| Crystal | Space group | System | Theory | Remark | Result | experiment |
|---|---|---|---|---|---|---|
| hexagonal K₃Br₂I | #187 | - | PBEsol | - | hole mass (harmonic mean over directions) 1.231 m_e; shear modulus (Hill average) 6.57 GPa; Young's modulus (Hill average) 17.04 GPa; elastic constant C11 19.79 GPa; elastic constant C12 10.90 GPa | - |
| WMoS4 | - | sheet | PBE | - | ionization energy 5.84 eV | - |
| MoSSe | P-6m2 | -1% uniaxial strain along [11-20] | PBE+D3(BJ) | - | hole mass (harmonic mean over directions) 0.811 m_e; energy relative to the unstrained cell 1.271 meV/atom; uniaxial stress, positive in tension -2.048 GPa | - |
| trigonal C₅Si₇ | #156 | - | PBE | - | volume 11.8 Å³/atom | - |
| cristobalite-type BPO₄ | #82 | (001)-plane biaxial strain: +0.8% | PBEsol | - | static dielectric constant 4.9 | - |
| rhombohedral NbSnC₂ | #160 | - | PET-OMAD-S (machine-learned potential) | - | volume 15.0 Å³/atom | - |
| antifluorite Mg₂Sn | #225 | strained +1.5% in shear between [001] and [110] | optB88-vdW | - | calculated band gap 0.00 eV | unstrained Mg2Sn (antifluorite, Fm-3m): band gap 0.36 eV (0 K) |
| NbS2Br2 | - | sheet | HSE06@PBE | - | ionization energy 5.98 eV | - |
| WMoN2 | C2/m | - | vdW-DF-cx | doubtful: it includes the strain energy of another functional's geometry | formation energy -0.73 eV/atom | - |
| tetragonal KCoF₃ | #123 | uniaxial strain ε = -2% along [100] | PBEsol | - | net magnetic moment 0.00 μB/atom | - |
| monoclinic CrTi₂HfN₄ | #10 | - | LDA | - | net magnetic moment 0.13 μB/atom | - |
| Mg2CdPb | Pmm2 | -1% biaxial strain in the (100) plane | PBE | - | lattice constant a 3.399 Å; lattice constant b 5.290 Å; lattice constant c 5.342 Å; density 6.365 g/cm³; mean distance to the nearest neighbour 3.118 Å; shortest distance from Cd to its first shell of neighbours 3.086 Å | - |
| monoclinic Ba₄GaTaO₈ | #12 | - | PBE | - | formation energy -2.68 eV/atom | - |
| rhombohedral NaLiSbNbS₆ | #146 | - | PBEsol | - | calculated band gap 0.53 eV | - |
| NbAs | Fm-3m | - | SevenNet-l3i5 (machine-learned potential) | - | elastic constant C11 399.4 GPa; elastic constant C12 29.13 GPa; elastic constant C44 -3.39 GPa | - |
| cubic BaTiO3 | Pm-3m | - | mBJ | doubtful | mean electron effective mass 0.79 m_e | BaTiO3 (phase not stated): electron mass 10 m_e (smallest effective mass, slightly oxygen-deficient) |
| VTiCN | P4/mmm | +3.6% shear strain between [001] and [110] | LDA | - | mean distance to the nearest neighbour 2.053 Å; shortest distance from Ti to its first shell of neighbours 2.053 Å; longest distance from Ti to its first shell of neighbours 2.082 Å | - |
| orthorhombic ZrSi | #65 | - | rSCAN | - | volume 18.2 Å³/atom | ZrSi (Cmcm): volume 17.49 Å³/atom (diffraction) |
| Mo2SSeTe2 | Cm | - | LDA | doubtful: it includes the strain energy of another functional's geometry | formation energy -0.52 eV/atom | - |
| Hf5Co4Ni | P4/mmm | +1% biaxial strain in the (001) plane | PET-OMat-S (machine-learned potential) | - | energy relative to the unstrained cell 2.058 meV/atom; mean in-plane stress, positive in tension 2.090 GPa | - |
| monoclinic V₂TaNbS₈ | #12 | - | r2SCAN | doubtful: it includes the strain energy of another functional's geometry | formation energy -0.93 eV/atom | - |
| trigonal Zn₂SbI | #156 | - | LDA | - | formation energy -0.23 eV/atom | - |
| cubic AlP | - | - | PBE | - | volume 20.9 Å³/atom | - |
| trigonal Ge₂Y₂Te₅ | #164 | - | r2SCAN+rVV10 | - | formation energy -0.88 eV/atom | - |